DFT results

Compound	Symmetry	Functional	Theoretical bandgap energy [eV]	experiment
GaInCu2Te4	I-4	DD-r²SCANH with spin-orbit coupling	0.84	GaInCu2Te4 (alloy, I-42d): band gap 1.27 eV (film, optical absorption)
SnZrO4	Cmmm	an optimally tuned hybrid with spin-orbit coupling	4.65	-